Simulation summary

r2SCAN run on ε-Fe2N-type tungsten semicarbide finished: average DOS within approximately ±0.2 eV of the Fermi level = 0.559 states/eV per atom
PBEsol run on ReMoO6 (P4mm), +3% uniaxial strain along [100], other dimensions held finished: average DOS within approximately ±0.2 eV of the Fermi level = 0.169 states/eV per atom, uniaxial stress σ (positive in tension) = 10.51 GPa
WC run on RuIr (No. 123) finished: average DOS within approximately ±0.2 eV of the Fermi level = 0.939 states/eV per atom, average Fermi velocity = 6.714 10⁵ m/s
PBE run on Hf2ZrRuN4 (No. 47) finished: average DOS within approximately ±0.2 eV of the Fermi level = 0.347 states/eV per atom
LDA run on NbMo (No. 65), applied [010]–[100] shear of +0.75% finished: average DOS within approximately ±0.2 eV of the Fermi level = 0.589 states/eV per atom, average Fermi velocity = 8.158 10⁵ m/s, strain energy per atom = 0.171 meV atom⁻¹, τ_shear = 0.454 GPa
r2SCAN run on Cu3Au-type Ag3Au finished: average DOS within approximately ±0.2 eV of the Fermi level = 0.258 states/eV per atom
LDA run on GeWO5 (No. 38) finished: average DOS within approximately ±0.2 eV of the Fermi level = 0.123 states/eV per atom
PBE run on FeNi (Pm-3m), on the lattice of FePd finished: average DOS within approximately ±0.2 eV of the Fermi level = 1.855 states/eV per atom, DOS spin polarization near EF = -80.93 %, largest atomic spin magnetic moment = 3.128 μ_B [expt.: unstrained FeNi (alloy, Fm-3m): ordered moment 2.6 μB (for Fe, neutron diffuse scattering)]
LDA run on Nb2B (No. 140) finished: average DOS within approximately ±0.2 eV of the Fermi level = 0.569 states/eV per atom
PBEsol run on HfZrVN3 (Imm2), +2% biaxial strain in the (001) plane finished: average DOS within approximately ±0.2 eV of the Fermi level = 0.466 states/eV per atom, DOS spin polarization near EF = 23.08 %, largest atomic spin magnetic moment = 1.280 μ_B, strain energy per atom = 12.46 meV atom⁻¹, direction-averaged in-plane stress σip (positive for tension) = 9.298 GPa
r2SCAN run on TaVSe5 (No. 107) finished: average DOS within approximately ±0.2 eV of the Fermi level = 0.480 states/eV per atom, DOS spin polarization near EF = 61.06 %, largest atomic spin magnetic moment = 1.263 μ_B
r²SCAN+rVV10 run on TaZr2N3 (No. 139), ε_[100] = +1.5%, uniaxial finished: average DOS within approximately ±0.2 eV of the Fermi level = 0.354 states/eV per atom
optB88-vdW run on NaLaRu2O6 (P4/mmm), on the lattice of NaLaSn2O6 finished: average DOS within approximately ±0.2 eV of the Fermi level = 0.539 states/eV per atom, DOS spin polarization near EF = -1.45 %, largest atomic spin magnetic moment = 1.123 μ_B
r2SCAN run on Ba2RuTiO6 (No. 123) finished: average DOS within approximately ±0.2 eV of the Fermi level = 0.144 states/eV per atom
optB88-vdW run on LuPdIn (No. 189), (0001) biaxial strain, ε = +2% finished: average DOS within approximately ±0.2 eV of the Fermi level = 0.654 states/eV per atom
PBE run on CeYCo4Si4 (C2/m), +2% biaxial strain in the (001) plane (remark: doubtful) finished: average DOS within approximately ±0.2 eV of the Fermi level = 0.766 states/eV per atom